Calculated properties

r2SCAN run on monoclinic Cd1 S1 Se2 Zn2 (Cm), uniaxial [100] strain of +2% finished: cell length a = 13.71 Å, lattice parameter b = 4.011 Å, c = 5.709 Å, crystallographic density Dx = 5.071 g/cc, nearest-neighbor distance averaged over all atoms = 2.425 Å, minimum first-shell distance around Cd = 2.557 Å
r2SCAN run on trigonal Ca3 Se2 Te1 (P-3m1), at a pressure of 2 GPa finished: cell length a = 4.248 Å, c = 10.44 Å, crystallographic density Dx = 4.131 g/cc, nearest-neighbor distance averaged over all atoms = 2.984 Å, minimum first-shell distance around Ca = 2.960 Å, maximum first-shell Ca–neighbour separation r_max = 3.100 Å
r2SCAN run on monoclinic ordered Mg0.75Zn0.25O (C2/m) finished: cell length a = 9.894 Å, lattice parameter b = 2.987 Å, c = 5.168 Å, crystallographic density Dx = 4.468 g/cc, nearest-neighbor distance averaged over all atoms = 2.103 Å, conventional unit-cell parameter β = 100.1 deg
rVV10 run on monoclinic ordered Zr0.5Ti0.5Te2 (C2/m), uniaxial [100] strain of +1.2% finished: cell length a = 15.15 Å, lattice parameter b = 3.914 Å, c = 6.812 Å, crystallographic density Dx = 6.003 g/cc, nearest-neighbor distance averaged over all atoms = 2.847 Å, minimum first-shell distance around Zr = 2.913 Å
r²SCAN+D3(BJ) run on trigonal Ga2 In1 Se2 Te1 (P3m1), (0001) biaxial strain, ε = +3.6% finished: cell length a = 4.096 Å, c = 24.25 Å, crystallographic density Dx = 5.088 g/cc, nearest-neighbor distance averaged over all atoms = 2.591 Å, minimum first-shell distance around Te = 2.668 Å, maximum first-shell Te–neighbour separation r_max = 2.672 Å
HSE06 run on trigonal Cd2 Se3 Zn1 (P3m1) finished: cell length a = 4.233 Å, c = 20.88 Å, crystallographic density Dx = 5.403 g/cc, nearest-neighbor distance averaged over all atoms = 2.562 Å, minimum first-shell distance around Cd = 2.629 Å, maximum first-shell Cd–neighbour separation r_max = 2.655 Å
HSE06 run on BSi2As (I-42d), at 1.5 GPa finished: cell length a = 5.055 Å, c = 9.986 Å, crystallographic density Dx = 3.694 g/cc, nearest-neighbor distance averaged over all atoms = 2.104 Å, minimum first-shell distance around As = 2.377 Å, maximum first-shell As–neighbour separation r_max = 2.377 Å
r2SCAN run on tetragonal Nb1 Ti1 Zn2 (P4/mmm) finished: cell length a = 3.980 Å, c = 3.905 Å, crystallographic density Dx = 7.288 g/cc, nearest-neighbor distance averaged over all atoms = 2.788 Å, minimum first-shell distance around Ti = 2.788 Å, maximum first-shell Ti–neighbour separation r_max = 2.815 Å
r²SCAN+rVV10 run on rhombohedral ordered GeSe0.5Te0.5 (R3m) finished: cell length a = 3.941 Å, c = 23.91 Å, crystallographic density Dx = 5.448 g/cc, nearest-neighbor distance averaged over all atoms = 2.680 Å, minimum first-shell distance around Ge = 2.607 Å, maximum first-shell Ge–neighbour separation r_max = 2.754 Å
r2SCAN run on trigonal Co3 Fe2 Ge1 (P-3m1), uniaxial [0001] strain of -2% finished: cell length a = 4.045 Å, c = 4.853 Å, crystallographic density Dx = 8.720 g/cc, nearest-neighbor distance averaged over all atoms = 2.414 Å, minimum first-shell distance around Fe = 2.408 Å, maximum first-shell Fe–neighbour separation r_max = 2.855 Å
r2SCAN run on tetragonal Fe1 Ti4 (I4/m), at a pressure of 12 GPa finished: cell length a = 6.958 Å, c = 2.931 Å, crystallographic density Dx = 5.789 g/cc, nearest-neighbor distance averaged over all atoms = 2.500 Å, minimum first-shell distance around Ti = 2.500 Å, maximum first-shell Ti–neighbour separation r_max = 2.931 Å
r2SCAN run on ZnHfO3 (R3c) finished: cell length a = 5.282 Å, c = 14.33 Å, crystallographic density Dx = 8.399 g/cc, nearest-neighbor distance averaged over all atoms = 2.002 Å, minimum first-shell distance around Zn = 1.990 Å, maximum first-shell Zn–neighbour separation r_max = 1.990 Å
r2SCAN run on CsH2N (P21/m) finished: cell length a = 5.133 Å, lattice parameter b = 4.226 Å, c = 6.717 Å, crystallographic density Dx = 3.453 g/cc, nearest-neighbor distance averaged over all atoms = 1.538 Å, conventional unit-cell parameter β = 100.5 deg [experiment: CsH2N (tetragonal, P4/nmm): density 3.7 g/cm³ (298 K)]
PBEsol run on rhombohedral N1 Zn1 Zr2 (R-3m) finished: cell length a = 3.251 Å, c = 20.59 Å, crystallographic density Dx = 6.920 g/cc, nearest-neighbor distance averaged over all atoms = 2.408 Å
rVV10 run on triclinic F4 N2 Ta1 (P-1), uniaxial [001] strain of -1.5% finished: cell length a = 3.447 Å, lattice parameter b = 4.613 Å, nearest-neighbor distance averaged over all atoms = 1.726 Å, minimum first-shell distance around N = 1.104 Å, maximum first-shell N–neighbour separation r_max = 1.104 Å
PBEsol run on cubic S4 Ta1 Tl3 (I-43m) finished: cell length a = 7.594 Å, crystallographic density Dx = 6.995 g/cc, nearest-neighbor distance averaged over all atoms = 2.584 Å [experiment: a = 7.67 Å (diffraction)]
HSE06+D3 run on alpha-O (C2/m), at 4.5 GPa finished: cell length a = 5.312 Å, lattice parameter b = 3.024 Å, c = 3.923 Å, crystallographic density Dx = 2.002 g/cc, minimum first-shell distance around O = 1.207 Å, maximum first-shell O–neighbour separation r_max = 1.207 Å [experiment: O2 (α, C2/m) at ambient pressure: density 1538 kg/m³]
PBEsol run on hexagonal Au1 Co1 P2 Sr2 (P-6m2) finished: cell length a = 4.078 Å, c = 8.768 Å, crystallographic density Dx = 6.484 g/cc, nearest-neighbor distance averaged over all atoms = 2.616 Å
r2SCAN run on CN (Pnnm), +1% biaxial strain in the (010) plane finished: cell length a = 3.977 Å, lattice parameter b = 5.268 Å, c = 2.390 Å, crystallographic density Dx = 3.451 g/cc, nearest-neighbor distance averaged over all atoms = 1.439 Å, minimum first-shell distance around N = 1.439 Å [experiment: CN (Pnnm): a = 3.935 Å (single crystal, synchrotron single-crystal XRD, on the paper's own axes)]
HSE06 run on Zr3SnO8 (P-43m) finished: cell length a = 5.110 Å, crystallographic density Dx = 6.475 g/cc, nearest-neighbor distance averaged over all atoms = 2.057 Å
r2SCAN run on LaSeF (P-6m2) finished: cell length a = 4.199 Å, c = 4.206 Å, crystallographic density Dx = 6.125 g/cc, nearest-neighbor distance averaged over all atoms = 2.686 Å, average distance from Se to its 12 nearest neighbors = 3.209 Å
PBEsol run on monoclinic Cs2 Hg1 Po2 (C2/m), uniaxial [001] strain of +0.5% finished: cell length a = 16.88 Å, lattice parameter b = 5.823 Å, c = 5.305 Å, crystallographic density Dx = 5.737 g/cc, nearest-neighbor distance averaged over all atoms = 3.205 Å, minimum first-shell distance around Po = 2.715 Å
r2SCAN run on trigonal Al2 Ga1 P1 Sb2 (P3m1), (0001) biaxial strain, ε = +1.2% finished: cell length a = 4.260 Å, c = 10.26 Å, crystallographic density Dx = 4.102 g/cc, nearest-neighbor distance averaged over all atoms = 2.530 Å, minimum first-shell distance around Al = 2.361 Å, maximum first-shell Al–neighbour separation r_max = 2.665 Å
r2SCAN run on tetragonal Ca1 Ga3 La2 (P4/mmm), uniaxial [001] strain of +1.2% finished: cell length a = 3.693 Å, c = 11.47 Å, crystallographic density Dx = 5.594 g/cc, nearest-neighbor distance averaged over all atoms = 3.216 Å, minimum first-shell distance around Ca = 3.152 Å, maximum first-shell Ca–neighbour separation r_max = 3.152 Å